Computed values

We ran PBEsol on Ga2AlMo3Sb3 (Fmm2) (-1.6% biaxial strain in the (100) plane) (remark: without LO-TO splitting) and found that its top zone-centre optical mode is 344 cm^-1.

We ran PBEsol on BeAl2Te3Se (P1) (+3% uniaxial strain along [100]) (remark: without LO-TO splitting) and found that its top zone-centre optical mode is 464 cm^-1.

We ran optPBE-vdW on Ti2ZnSn (I-4m2) (remark: without LO-TO splitting) and found that its top zone-centre optical mode is 262 cm^-1.

We ran PBEsol on Al2NbTi (Fm-3m) (remark: without LO-TO splitting) and found that its top zone-centre optical mode is 309 cm^-1.

When BaMg2O3 (P-3m1) is calculated with SevenNet-l3i5 (machine-learned potential) (remark: without LO-TO splitting), the top zone-centre optical mode is 509 cm^-1.

When HfPdCuIn (F-43m) (+4.5% biaxial strain in the (110) plane) is calculated with HSE06 (remark: without LO-TO splitting), the top zone-centre optical mode is 168 cm^-1.

When Nb2ScYGe2 (P4mm) is calculated with PBEsol (remark: without LO-TO splitting), the top zone-centre optical mode is 260 cm^-1.

We ran PBEsol on Rh2BaGeAs (I4mm) (-1.5% biaxial strain in the (001) plane) (remark: without LO-TO splitting) and found that its top zone-centre optical mode is 277 cm^-1.

We ran GFN1-xTB (tight binding) on SnGeSi4 (P3m1) (remark: without LO-TO splitting) and found that its top zone-centre optical mode is 466 cm^-1.

When PbTe (P6_3/mmc) is calculated with HSE06 (remark: without LO-TO splitting), the top zone-centre optical mode is 108 cm^-1. Experiment gives PbTe (rocksalt, Fm-3m) a highest zone-centre phonon of 31.46 cm⁻¹ (296 K, inelastic neutron scattering).

When ordered PbSnSeTe0.5S0.5 (Cm) (+1.6% uniaxial strain along [010], other dimensions held) is calculated with PET-OMAD-S (machine-learned potential) (remark: without LO-TO splitting), the top zone-centre optical mode is 159 cm^-1.

When ordered Cd0.6Zn0.4Se0.6S0.2Te0.2 (Cm) (-1% uniaxial strain along [010]) is calculated with PBEsol (remark: without LO-TO splitting), the top zone-centre optical mode is 300 cm^-1.

When CdPb4S3Se2 (I4mm) is calculated with PBEsol (remark: without LO-TO splitting), the top zone-centre optical mode is 210 cm^-1.

We ran MACE-MPA-0 (machine-learned potential) on GaRhCa (P4/nmm) (remark: without LO-TO splitting) and found that its top zone-centre optical mode is 212 cm^-1.

We ran MACE-MPA-0 (machine-learned potential) on Ga3BNP3 (Cm) (on the lattice of Ga3BNAs3) (remark: without LO-TO splitting) and found that its top zone-centre optical mode is 630 cm^-1.

When AlSiTe3 (C2/m) (+1.5% biaxial strain in the (001) plane) is calculated with rVV10 (remark: without LO-TO splitting), the top zone-centre optical mode is 465 cm^-1.